Simulation summary

Calculations on C4H10N14O3 (P-1) with r²SCAN+rVV10 yield a computed least direct gap of 2.62 eV. With HSE06, we obtain for potassium silver yttrium bromide (KAgYBr5) (C2/c) a computed least direct gap of 4.36 eV and a computed band gap with spin-orbit coupling of 4.32 eV. Calculations on lithium cadmium zinc fluoride (Li2CdZnF6) (R3) with HSE06 yield a computed least direct gap of 6.34 eV and a computed band gap with spin-orbit coupling of 6.32 eV. With HSE06, we obtain for sodium thallium uranium selenide (NaTlUSe3) (P2_1/m) a computed least direct gap of 1.76 eV. With HSE06, we obtain for LiPaCS (R-3m) a computed least direct gap of 1.38 eV, a computed band gap with spin-orbit coupling of 1.09 eV and a computed least direct gap with spin-orbit coupling of 1.36 eV. With HSE06, we obtain for LiSr4Si4N8F (P4nc) a computed least direct gap of 3.53 eV and a computed band gap with spin-orbit coupling of 3.53 eV. With HSE06, we obtain for potassium cadmium fluoride (K6CdF8) (Fm-3m) a computed least direct gap of 6.84 eV and a computed band gap with spin-orbit coupling of 6.80 eV. With GW (G0W0@r²SCAN), we obtain for Ba3ZnON2 (P4/mmm) a computed least direct gap of 1.47 eV, a quasiparticle weight at valence top of 0.71, a quasiparticle weight at conduction bottom of 0.78, a computed band gap with spin-orbit coupling of 1.37 eV and a computed least direct gap with spin-orbit coupling of 1.38 eV. Calculations on radium yttrium osmium oxide (Ra2YOsO6) (Fm-3m) with r2SCAN yield a computed least direct gap of 0.98 eV and a computed band gap with spin-orbit coupling of 0.80 eV. With HSE06, we obtain for sodium lead hafnium oxide (Na2PbHf3O8) (R3m) a computed least direct gap of 4.91 eV, a computed band gap with spin-orbit coupling of 4.38 eV and a computed least direct gap with spin-orbit coupling of 4.46 eV. With HSE06, we obtain for rubidium oxide (RbO3) (P2_1/c) a computed least direct gap of 3.32 eV. Calculations on Na4MnCl6F (I-4m2) with HSE06 yield a computed least direct gap of 1.63 eV. With HSE06, we obtain for Gd3CI3 (P2_1/m) a computed least direct gap of 0.26 eV and a computed band gap with spin-orbit coupling of 0.23 eV. With r²SCAN+rVV10, we obtain for W2TeSe3 (P3m1) a computed least direct gap of 1.17 eV and a computed band gap with spin-orbit coupling of 0.86 eV. With HSE06, we obtain for lanthanum gold tin telluride (LaAuSnTe3) (P2_1/m) a computed least direct gap of 1.21 eV, a computed band gap with spin-orbit coupling of 0.81 eV and a computed least direct gap with spin-orbit coupling of 1.15 eV. Calculations on rubidium zinc chromium chloride (RbZnCrCl6) (P312) with HSE06 yield a computed least direct gap of 4.18 eV. Calculations on 39H-SiC with HSE06 yield a computed least direct gap of 4.04 eV and a computed band gap with spin-orbit coupling of 2.80 eV. When SiC (3C, F-43m) is measured, the smallest direct gap is 6.0 eV (298 K). When SiC (4H, P63mc) is measured, the band gap is 3.26 eV (300 K). Calculations on cesium protactinium uranium oxide (Cs3PaU2O9) (P-3m1) with HSE06 yield a computed least direct gap of 3.86 eV. Calculations on cesium rubidium cadmium hydride (CsRbCdH4) (Cmcm) with HSE06 yield a computed least direct gap of 4.35 eV and a computed band gap with spin-orbit coupling of 4.16 eV. With HSE06, we obtain for LiBaSbCl6 (P312) a computed least direct gap of 4.18 eV, a computed band gap with spin-orbit coupling of 3.83 eV and a computed least direct gap with spin-orbit coupling of 3.88 eV. With HSE06, we obtain for sodium silver uranium sulfide (Na3AgU2S6) (C2/m) a computed least direct gap of 2.26 eV. Calculations on Sr2NbN3 (C2/c) with HSE06 yield a computed least direct gap of 2.40 eV and a computed band gap with spin-orbit coupling of 1.97 eV. Calculations on HgCd3Se4 (P-43m) with GW (G0W0@r²SCAN) yield a computed least direct gap of 1.14 eV, a quasiparticle weight at valence top of 0.74, a quasiparticle weight at conduction bottom of 0.77, a computed band gap with spin-orbit coupling of 1.03 eV and a computed least direct gap with spin-orbit coupling of 1.03 eV. Calculations on zinc tungsten nitride (Zn3WN4) (I-42m) with HSE06 yield a computed least direct gap of 3.51 eV, a computed band gap with spin-orbit coupling of 3.32 eV and a computed least direct gap with spin-orbit coupling of 3.44 eV. When Zn3WN4 (Pmn21) is measured, the band gap is 4.0 eV (powder, diffuse reflectance). Calculations on RbPO3 (P21/c) with r2SCAN yield a computed least direct gap of 5.73 eV. Calculations on Na4Ge2Te5 (P-1) with HSE06 yield a computed least direct gap of 1.76 eV, a computed band gap with spin-orbit coupling of 1.63 eV and a computed least direct gap with spin-orbit coupling of 1.73 eV. Calculations on barium strontium technetium oxide (BaSrTcO4) (I4mm) with r2SCAN yield a computed least direct gap of 1.95 eV. Calculations on RbGdHgSe3 (Cmcm) with HSE06 yield a computed least direct gap of 2.24 eV and a computed band gap with spin-orbit coupling of 2.14 eV. With HSE06, we obtain for potassium sodium iridium bromide (KNaIrBr6) (P312) a computed least direct gap of 0.89 eV. With HSE06, we obtain for cesium gadolinium selenide (CsGdSe2) (R-3m) a computed least direct gap of 2.72 eV. Calculations on PbUTe2O8 (P21/c) with r²SCAN+rVV10 yield a computed least direct gap of 2.16 eV and a computed band gap with spin-orbit coupling of 1.92 eV. Calculations on HoYO2Te (P21/m) with HSE06 (remark: 4f levels left out) yield a computed least direct gap of 3.18 eV, a computed band gap with spin-orbit coupling of 2.53 eV and a computed least direct gap with spin-orbit coupling of 3.10 eV.